First-principles data

A slab model of the (100) surface of NbRb$_{2}$O$_{3}$F (thickness: approx. 10 Å) was studied in vdW-DF3-opt1, where its VBM depth below vacuum equals 4.0 eV.

Within TPSS, the (010) surface of Ge3Si (Pmc21) (20.6 Å film, hydrogen-capped) is found to have a VBM depth below vacuum of 4.2 eV.

The (100) surface of VGeSb (P4/nmm) (3.6 Å film) was studied in HSEsol, where its VBM depth below vacuum equals 4.5 eV.

Within hybrid DFT (HSE06), the (010) surface of TlF3 (Pnma) (10.6 Å film) is found to have a VBM depth below vacuum of 11.0 eV.

the Na$_{2}$HOBr (010) surface (P2$_{1}$/m) (thickness t = 7.4 Å) was studied in r2SCAN+D4, where its VBM depth below vacuum equals 6.0 eV.

Within BLYP, the NaRb$_{2}$P (10-10) surface (P6$_{3}$/mmc) (thickness t = 9.1 Å) is found to have a VBM depth below vacuum of 1.1 eV.

the GaVO$_{3}$ (010) surface (Cmcm) (thickness t = 12.1 Å) was studied in DFT (r2SCAN) (remark: not the ground state; doubtful: the cells may be in different spin or electronic states, so their differences needn't come from the stated change), where its VBM depth below vacuum equals 4.0 eV.

Within HSE06+D3, a sheet of Sb6SSe3Te5 (Cm) (2 layers) (remark: doubtful) is found to have a VBM depth below vacuum of 5.1 eV.

the Ga$_{2}$InB$_{2}$P$_{5}$ (11-20) surface (R3m) (thickness t = 7.3 Å) was studied in r2SCAN+D3(BJ)-ATM, where its VBM depth below vacuum equals 5.3 eV.

the ThNa$_{2}$F$_{6}$ (11-20) surface (P-31m) (thickness t = 8.4 Å) was studied in DFT (r2SCAN), where its VBM depth below vacuum equals 7.6 eV.

A 2D form of PtS$_{2}$ (R-3m) (layer number N = 1) was studied in TASK, where its VBM depth below vacuum equals 6.6 eV.

the Ge$_{3}$Se$_{2}$Te (010) surface (P2$_{1}$/m) (thickness t = 10.1 Å) was studied in vdW-DF2, where its VBM depth below vacuum equals 5.0 eV.

the ordered Si$_{0.5}$Ge$_{0.25}$Sn$_{0.25}$ (100) surface (Ama2) (H-terminated 6.0 Å slab) was studied in TPSS, where its VBM depth below vacuum equals 4.8 eV.

Within r2SCAN+D3(BJ), a sheet of Zr2S3Se (Pmn21) (4 layers) (remark: doubtful) is found to have a VBM depth below vacuum of 6.4 eV. Experiment gives ZrS1.5Se0.5 (alloy, P-3m1) an ionisation energy of 6.74 eV ((001) face, photoemission threshold).

the SnS (001) surface (P4/nmm) (thickness t = 11.5 Å) was studied in optB86b-vdW, where its VBM depth below vacuum equals 4.5 eV. Measurements on SnS (Pnma) find an ionisation energy of 4.71 eV (single crystal, 300 K, XPS).

Within HSE12, the ordered In$_{0.5}$Al$_{0.5}$As$_{0.5}$Sb$_{0.5}$ (100) surface (Pmn2$_{1}$) (thickness t = 6.5 Å) is found to have a VBM depth below vacuum of 5.7 eV.

The (110) surface of CsAuSe3 (C2/c) (11.0 Å film) was studied in DFT (r2SCAN), where its VBM depth below vacuum equals 5.2 eV.

Within hybrid DFT (HSE06), the BiHgAs (11-20) surface (R3m) (thickness t = 6.0 Å) (remark: doubtful: this k-mesh is coarse for a metal) is found to have a VBM depth below vacuum of 4.6 eV.

A slab model of the (010) surface of ordered Cd$_{0.8}$Zn$_{0.2}$S (roughly 10 Å in thickness, a {110} face of the cubic parent, outermost sulfur substituted with tellurium) was studied in DFT (PBEsol), where its VBM depth below vacuum equals 4.8 eV.

A slab model of the (010) surface of Al$_{2}$Si$_{2}$O$_{7}$ (roughly 12 angstroms thick, using the ordered phase's crystallographic axes, outermost aluminum atoms replaced by gallium) was studied in HSEsol, where its VBM depth below vacuum equals 8.6 eV.

Within DFT (r2SCAN), the ordered GeS$_{0.5}$Se$_{0.25}$Te$_{0.25}$ (010) surface (P2$_{1}$/m) (thickness t = 7.8 Å) is found to have a VBM depth below vacuum of 4.8 eV.

Within DFT (r2SCAN), the AuSrAs (11-20) surface (P-6m2) (thickness t = 8.8 Å) is found to have a VBM depth below vacuum of 3.4 eV.

the ordered Si$_{0.5}$Ge$_{0.5}$ (010) surface (Pnnm) (H-terminated 11.8 Å slab) was studied in DFT (PBEsol), where its VBM depth below vacuum equals 4.5 eV.

Within HISS, a 2D form of Sn$_{3}$Nb$_{2}$S$_{10}$ (C2/m) (layer number N = 1) is found to have a VBM depth below vacuum of 6.1 eV.